crystal & symmetry & system & experiment & functional & remark & result \\
\hline
C₁₂Cl₈N₄S₂ & C2/m & - & - & rVV10 & doubtful: the gap is so narrow that the bands may be crossed or inverted & computed energy gap 0.05 eV \\
MgSc₂Fe & P4/mmm & +2% biaxial strain in the (001) plane, other dimensions held & - & DFT (r2SCAN) & without LO-TO splitting & highest Γ-point phonon frequency 284 1/cm \\
uranyl oxide (UO₃) & P2₁2₁2₁ & +3.6% shear strain between [100] and [010] & - & PET-OMat-S (machine-learned potential) & - & ΔE vs. the undeformed cell 5.287 meV per atom; σ_shear 3.361 GPa \\
Cs₂AuBi & Cmcm & +3% biaxial strain in the (100) plane, other dimensions held & - & GAM & - & computed energy gap 0.44 eV \\
cadmium cyanamide (CdCN₂) & R3̄m & +1.2% shear strain between [11-20] and [0001] & - & HSE06+BSE & - & binding energy E_bind of the lowest momentum-direct exciton 0.448 eV; n_BSE(589 nm) 2.167 \\
CoIn₂ & Fddd & +1.5% uniaxial strain along [001] & unstrained CoIn2 (Fddd): volume 18.46 Å³/atom (diffraction) & DFT (PBEsol) & - & average volume per atom 17.8 A^3/atom \\
C₆H₁₅N₃O₇ & P2₁ & at 3 GPa & - & r2SCAN+D3(BJ) & doubtful: two programs disagree under rVV10 & distance from H to its farthest first-shell neighbor 1.102 Å \\
Cu₃CS₄ & I4̄2m & - & - & DFT (r2SCAN) & - & average volume per atom 15.3 A^3/atom \\
ordered Ta₀.₅Nb₀.₅Co₂ & P6̄m2 & - & - & HSE12s & - & magnetization M 1.61 μB/atom \\
BaCa₂Cu₂Ga₂ & R3̄m & - & - & vdW-DF & doubtful: it relaxed to a cell whose proportions differ from the given one's by over 8% & average volume per atom 28.0 A^3/atom \\
TiZrVTe₆ & Cm & - & - & rVV10 & - & electronic DOS in a window of about ±0.2 eV centered on the Fermi energy 0.620 states/eV per atom; DOS spin polarization near EF 58.00 %; largest single-site spin moment (m_max) 1.592 μ_B \\
Ba₂InBi₅ & I4mm & -2.4% uniaxial strain along [110] & - & DFT (PBEsol) & - & a-axis length 7.033 Å; c-axis lattice parameter 10.41 Å; mass density 9.252 g/cm3; ⟨dNN⟩ 3.378 Å; minimum distance from Ba to its nearest neighbors 3.517 Å; distance from Ba to its farthest first-shell neighbor 3.643 Å \\
Nb2MoIr & Fm-3m & - & - & hybrid DFT (HSE06) & without LO-TO splitting & highest Γ-point phonon frequency 229 1/cm \\
Nb4Ir3Rh & Pmmm & - & - & DFT-LDA & doubtful: it includes the strain energy of another functional's geometry & E_f -0.48 eV per atom \\
Sc6HfGeN & F-43m & - & - & MS-B86bl & - & computed energy gap 0.00 eV \\
ordered In₀.₇₅Al₀.₂₅P₀.₅Sb₀.₅ & Amm2 & - & - & DFT (r2SCAN) & - & E_f -0.29 eV per atom \\
BeCdPb₂As₄ & I4̄ & - & - & hybrid DFT (HSE06) & doubtful: it includes the strain energy of another functional's geometry & E_f -0.05 eV per atom \\
MgSc₂Rh & P4/mmm & on the lattice of MgSc2Co & - & PET-OMat-S (machine-learned potential) & - & bulk modulus B 50 GPa \\
Pb₃CdSeTe₃ & Cm & at 2 GPa & - & DFT (PBEsol) & - & computed energy gap 0.24 eV \\
chalcopyrite cadmium silicon arsenide & - & +2% uniaxial strain along [001], other dimensions held & - & DFT (r2SCAN) & - & me* 0.07 mₑ \\
InAl₂N₂Sb & P3m1 & - & - & rev-vdW-DF2 & - & average volume per atom 17.7 A^3/atom \\
Nb₃Co₃Pt₂ & Pmm2 & - & - & DFT (r2SCAN) & doubtful & E_f -0.22 eV per atom \\
Nb₂Mn₃Pd & P6₃/mmc & - & - & DFT-LDA & - & electronic DOS in a window of about ±0.4 eV centered on the Fermi energy 1.011 states/eV per atom \\
SnB₂VO₆ & R3̄ & -2.4% uniaxial strain along [0001] & - & SevenNet-l3i5 (machine-learned potential) & - & ΔE vs. the undeformed cell 1.421 meV per atom; σ_uniaxial (tensile > 0) -1.710 GPa \\